Calculated properties

TPSS run on CsCl-type FeTi finished: mean atomic volume = 12.6 Å³ per atom; vs measured: volume = 13.18 Å³/atom (diffraction)
DFT-PBE run on rhombohedral GeSi (R-3m, no. 166) finished: mean atomic volume = 22.0 Å³ per atom
HSE06@PBE run on tetragonal BiCl6LiTl2 (P4/mmm, no. 123), with the lattice vectors of Cs2LiBiCl6 finished: theoretical E_g (direct) = 2.296 eV
DFT-r2SCAN run on orthorhombic AuLiO (Fddd, no. 70) (remark: without LO-TO splitting) finished: highest phonon wavenumber at q = 0 (without LO–TO splitting) = 519 1/cm
DFT-PBEsol run on CuNi (P4/mmm) finished: E_form = 0.01 eV/atom
DFT-r2SCAN run on cubic barium zirconate (Pm-3m, no. 221) finished: crystal density = 6.170 g/cm3, ⟨d_NN⟩ = 2.277 Å, a = 4.206 Å, Ba-site bond length averaged over the 4 nearest neighbours = 2.974 Å; vs measured: density = 6.26 g/cm³ (pycnometry), a = 4.191 Å (diffraction)
DFT-PBEsol run on tetragonal NbO4Zr (P-4m2, no. 115), ε_biax = +1.5% in the (001) plane, all other strains zero finished: strain energy per atom = 8.714 meV atom⁻¹, average in-plane stress (tensile positive) = 8.966 GPa
DFT-PBE run on monoclinic Ge2O6Ti (C2, no. 5), (010) biaxial strain, ε = -3% finished: strain energy per atom = 6.397 meV atom⁻¹, average in-plane stress (tensile positive) = -1.848 GPa
DFT-PBEsol run on orthorhombic Fe2MnNi5Pd4 (Pmm2, no. 25), (100) biaxial strain, ε = +2.4% finished: near-Fermi-level density of states (DOS, window half-width ≈ 0.4 eV) = 0.792 states/eV per atom, spin polarization ratio near the Fermi energy = -43.51 %, maximum local spin moment = 3.694 Bohr magnetons, strain energy per atom = 10.25 meV atom⁻¹, average in-plane stress (tensile positive) = 5.237 GPa
DFT-PBEsol run on Na3LiCl3I (R3m), -1% biaxial strain in the (0001) plane finished: hole effective mass (harmonic mean over directions) = 0.615 m_0, strain energy per atom = 0.736 meV atom⁻¹, average in-plane stress (tensile positive) = -0.466 GPa
DFT (LDA) run on HfTi4S5Se5 (P3m1) finished: theoretical bandgap energy = 0.00 eV
DFT (LDA) run on tetragonal Mn6N2NiPt (P4/mmm, no. 123), (001) biaxial strain, ε = -1.2% finished: perpendicular strain ε_⊥ along the (001) normal = 0.586 %